Computed values

Q: What does GGA-PBEsol give for W₂Ni (Fm3̄m, No. 225)?
A: The crystal density is 15.18 g/cm³, the mean nearest-neighbor separation is 2.474 angstrom, the a-axis length is 5.713 angstrom and the average of the 4 shortest interatomic distances from the W site is 2.474 angstrom.

Q: What does GGA-PBEsol give for Ti₃HfO₈ (Amm2, No. 38)?
A: The crystal density is 5.688 g/cm³, the mean nearest-neighbor separation is 1.882 angstrom, the a-axis length is 3.723 angstrom, the b-axis length is 6.246 angstrom, the lattice parameter c is 11.30 angstrom and the average of the 4 shortest interatomic distances from the Ti site is 1.899 angstrom.

Q: What does GGA-PBEsol give for A15 AuTa₃ (biaxially strained by +1.5% in the (110) plane)?
A: The crystal density is 17.46 g/cm³, the mean nearest-neighbor separation is 2.669 angstrom, the shortest center-to-vertex distance in the Au coordination polyhedron is 2.882 angstrom, the longest Au–neighbour distance in the first coordination sphere is 2.927 angstrom and the lattice strain perpendicular to the (110) planes is -1.516 %.

Task: estimate the GGA-PBEsol result for GeSiO₄ (C2/m, No. 12).
Answer: crystal density 4.771 g/cm³, mean nearest-neighbor separation 1.802 angstrom, a-axis length 9.439 angstrom, b-axis length 3.625 angstrom, lattice parameter c 7.230 angstrom and conventional unit-cell parameter β 112.0 deg

Task: estimate the GGA-PBE result for In₂GaY₂As (Amm2, No. 38).
Answer: crystal density 6.478 g/cm³, mean nearest-neighbor separation 2.972 angstrom, a-axis length 6.025 angstrom, b-axis length 4.472 angstrom, lattice parameter c 10.51 angstrom and average of the 10 shortest interatomic distances from the In site 3.133 angstrom

Q: What does r²SCAN give for platinum diphosphide (C2/c, No. 15)?
A: The crystal density is 8.439 g/cm³, the mean nearest-neighbor separation is 2.256 angstrom, the a-axis length is 7.004 angstrom, the b-axis length is 5.826 angstrom, the lattice parameter c is 5.830 angstrom and the conventional unit-cell parameter β is 121.8 deg.
In experiments on PtP2 (Pa-3), the density is 9.01 g/cm³ (298 K).

Q: What does GGA-PBEsol give for LiIrAl2 (Fm-3m)?
A: The crystal density is 7.759 g/cm³, the mean nearest-neighbor separation is 2.601 angstrom, the a-axis length is 6.006 angstrom and the average of the 8 shortest interatomic distances from the Al site is 2.601 angstrom.
Experiment gives it a = 6.006 Å (diffraction).

Task: estimate the GGA-PBEsol result for iron(II,III) oxide (Fd3̄m, No. 227) (biaxially strained by -1.6% in the (110) plane) (remark: not the ground state).
Answer: crystal density 5.920 g/cm³, mean nearest-neighbor separation 1.905 angstrom, shortest center-to-vertex distance in the O coordination polyhedron 1.895 angstrom, longest O–neighbour distance in the first coordination sphere 1.926 angstrom and lattice strain perpendicular to the (110) planes 2.373 %
As measured, unstrained Fe3O4 (inverse spinel, Fd-3m) has a density of 5.197 g/cm³.

Q: What does GGA-PBEsol give for titanium disulfide (Fm3̄m, No. 225)?
A: The crystal density is 3.598 g/cm³, the mean nearest-neighbor separation is 2.560 angstrom, the a-axis length is 5.913 angstrom and the average of the 8 shortest interatomic distances from the Ti site is 2.560 angstrom.
Experiment gives TiS2 (C6, P-3m1) a density of 3.27 g/cm³.

Q: What does GGA-PBEsol give for Mn₃Pt₃Fe₂ (P4mm, No. 99) (remark: doubtful)?
A: The crystal density is 14.21 g/cm³, the mean nearest-neighbor separation is 2.531 angstrom, the a-axis length is 3.692 angstrom, the lattice parameter c is 7.385 angstrom and the average of the 12 shortest interatomic distances from the Mn site is 2.560 angstrom.

Task: estimate the r2SCAN+D3(BJ) result for germanium tetrabromide (P4̄3m, No. 215) (biaxially strained by +3% in the (001) plane).
Answer: crystal density 3.470 g/cm³, mean nearest-neighbor separation 2.282 angstrom, shortest center-to-vertex distance in the Ge coordination polyhedron 2.282 angstrom, longest Ge–neighbour distance in the first coordination sphere 2.282 angstrom and lattice strain perpendicular to the (001) planes -0.888 %

Task: estimate the GGA-PBEsol result for ScN (P-6m2).
Answer: crystal density 4.260 g/cm³, mean nearest-neighbor separation 2.263 angstrom, a-axis length 3.078 angstrom, lattice parameter c 2.802 angstrom and min. NN distance for Sc 2.263 angstrom
Experimentally, ScN (cubic, Fm-3m) has a density of 4.21 g/cm³ (theoretical density).

Task: estimate the GGA-PBEsol result for In2GaAlP4 (Pm).
Answer: crystal density 4.129 g/cm³, mean nearest-neighbor separation 2.404 angstrom, a-axis length 6.567 angstrom, b-axis length 3.984 angstrom, lattice parameter c 6.921 angstrom and conventional unit-cell parameter β 90.03 deg

Q: What does r²SCAN give for RuPt2NiSi4 (Pm)?
A: The crystal density is 9.849 g/cm³, the mean nearest-neighbor separation is 2.370 angstrom, the a-axis length is 5.422 angstrom, the b-axis length is 3.417 angstrom, the lattice parameter c is 6.026 angstrom and the conventional unit-cell parameter β is 90.52 deg.

Task: estimate the GGA-PBEsol result for Ti3AuC (Pm-3m).
Answer: crystal density 8.262 g/cm³, mean nearest-neighbor separation 2.240 angstrom, a-axis length 4.138 angstrom and average of the 12 shortest interatomic distances from the Au site 2.926 angstrom

Q: What does GGA-PBE give for B₂Al₃AsSb₄ (Imm2, No. 44)?
A: The crystal density is 4.577 g/cm³, the mean nearest-neighbor separation is 2.449 angstrom, the a-axis length is 4.034 angstrom, the b-axis length is 4.037 angstrom, the lattice parameter c is 29.61 angstrom and the average of the 4 shortest interatomic distances from the B site is 2.362 angstrom.

Task: estimate the GGA-PBE result for Hg₂TeS (R3̄m, No. 166).
Answer: crystal density 9.211 g/cm³, mean nearest-neighbor separation 2.887 angstrom, a-axis length 4.115 angstrom, lattice parameter c 20.69 angstrom and average of the 6 shortest interatomic distances from the Hg site 2.939 angstrom

Q: What does GGA-PBEsol give for ZnMgTl₂H₆ (Fm3̄m, No. 225)?
A: The crystal density is 7.057 g/cm³, the mean nearest-neighbor separation is 2.051 angstrom, the a-axis length is 7.802 angstrom and the average of the 12 shortest interatomic distances from the Tl site is 2.760 angstrom.

Task: estimate the rVV10 result for TiSn₃S₅Se₃ (P3m1, No. 156).
Answer: crystal density 4.636 g/cm³, mean nearest-neighbor separation 2.621 angstrom, a-axis length 3.739 angstrom, lattice parameter c 23.71 angstrom and average of the 6 shortest interatomic distances from the Sn site 2.659 angstrom

Q: What does GGA-PBE give for hexagonal Ni2In (P63/mmc)?
A: The crystal density is 9.075 g/cm³, the mean nearest-neighbor separation is 2.539 angstrom, the a-axis length is 4.319 angstrom, the lattice parameter c is 5.259 angstrom and the average distance from the Ni site to the atoms in its nearest-neighbour shell is 2.750 angstrom.
In the lab, it shows a = 4.18, c = 5.15 Å (NiAs type, composition may deviate from nominal).

Task: estimate the LDA result for HgZnSSe (R3m, No. 160).
Answer: crystal density 6.750 g/cm³, mean nearest-neighbor separation 2.381 angstrom, a-axis length 4.031 angstrom, lattice parameter c 19.77 angstrom and average of the 4 shortest interatomic distances from the Zn site 2.405 angstrom

Task: estimate the GGA-PBE result for FeO (P42/mmc) (remark: not the ground state).
Answer: crystal density 5.825 g/cm³, mean nearest-neighbor separation 1.915 angstrom, a-axis length 2.797 angstrom, lattice parameter c 5.234 angstrom and average of the 4 shortest interatomic distances from the Fe site 1.915 angstrom
In experiments on FeO (wüstite, NaCl type, Fm-3m), the density is 5.7 g/cm³ (iron-deficient Fe1-xO).

Q: What does r2SCAN+D3(BJ) give for In₂SeS (R3m, No. 160)?
A: The crystal density is 5.058 g/cm³, the mean nearest-neighbor separation is 2.583 angstrom, the a-axis length is 3.947 angstrom and the average of the 4 shortest interatomic distances from the In site is 2.634 angstrom.

Task: estimate the LDA result for Fe2CoPtB2 (Fmm2).
Answer: crystal density 11.55 g/cm³, mean nearest-neighbor separation 2.148 angstrom, a-axis length 4.321 angstrom, b-axis length 7.092 angstrom, lattice parameter c 7.270 angstrom and average of the 15 shortest interatomic distances from the Pt site 2.521 angstrom

Q: What does GGA-PBEsol give for Al₂YLuO₆ (P3̄m1, No. 164)?
A: The crystal density is 6.045 g/cm³, the mean nearest-neighbor separation is 1.925 angstrom, the a-axis length is 3.397 angstrom, the lattice parameter c is 11.37 angstrom and the average of the 6 shortest interatomic distances from the Lu site is 2.197 angstrom.

Task: estimate the GGA-PBEsol result for Mg3HgZn2O6 (P3m1).
Answer: crystal density 5.488 g/cm³, mean nearest-neighbor separation 1.988 angstrom, a-axis length 3.289 angstrom, lattice parameter c 16.16 angstrom and average of the 4 shortest interatomic distances from the Hg site 2.235 angstrom

Task: estimate the GGA-PBE result for vacancy-ordered double perovskite cesium hexachlorostannate (biaxially strained by -2% in the (001) plane).
Answer: crystal density 3.276 g/cm³, mean nearest-neighbor separation 2.754 angstrom, shortest center-to-vertex distance in the Cs coordination polyhedron 3.728 angstrom, longest Cs–neighbour distance in the first coordination sphere 3.798 angstrom and lattice strain perpendicular to the (001) planes 1.898 %

Q: What does GGA-PBEsol give for Co₅PdGeSi₅ (Pmm2, No. 25)?
A: The crystal density is 7.295 g/cm³, the mean nearest-neighbor separation is 2.334 angstrom, the a-axis length is 2.827 angstrom, the b-axis length is 3.392 angstrom, the lattice parameter c is 14.58 angstrom and the average of the 10 shortest interatomic distances from the Co site is 2.512 angstrom.

Task: estimate the PBE+D3(BJ) result for PtTaTe₄ (P2/m, No. 10).
Answer: crystal density 9.439 g/cm³, mean nearest-neighbor separation 2.736 angstrom, a-axis length 5.818 angstrom, b-axis length 3.848 angstrom, lattice parameter c 6.967 angstrom and conventional unit-cell parameter β 91.07 deg

Task: estimate the r²SCAN result for rock-salt PbSe (Fm-3m).
Answer: crystal density 8.091 g/cm³, mean nearest-neighbor separation 3.085 angstrom, a-axis length 6.170 angstrom and average of the 6 shortest interatomic distances from the Se site 3.085 angstrom
In the lab, it shows a density of 8.3 g/cm³ (rock salt, 300 K) and a = 6.124 Å (cubic, 299 K).

Q: What does GGA-PBEsol give for Cd₄HgS₃Se₂ (R3m, No. 160)?
A: The crystal density is 5.704 g/cm³, the mean nearest-neighbor separation is 2.553 angstrom, the a-axis length is 4.205 angstrom, the lattice parameter c is 51.57 angstrom and the average of the 4 shortest interatomic distances from the Cd site is 2.570 angstrom.

Q: What does GGA-PBEsol give for Mo₂W₂ScHf (Imm2, No. 44)?
A: The crystal density is 12.21 g/cm³, the mean nearest-neighbor separation is 2.802 angstrom, the a-axis length is 5.289 angstrom, the b-axis length is 5.350 angstrom, the lattice parameter c is 7.525 angstrom and the average of the 16 shortest interatomic distances from the Sc site is 3.154 angstrom.